Calculated properties

SnCsBrI2 perovskite (P4/mmm, tetragonal) by HSE06@PBE -> calculated minimum direct band gap 0.604 eV [experiment: SnCsBrI2 (alloy, Pm-3m): band gap 1.41 eV (film, 295 K, diffuse reflectance)]
MgS (P6_3mc, hexagonal) by PBEsol -> V/N 22.5 Å^3/atom [experiment: MgS (Fm-3m): volume 17.61 Å³/atom (diffraction)]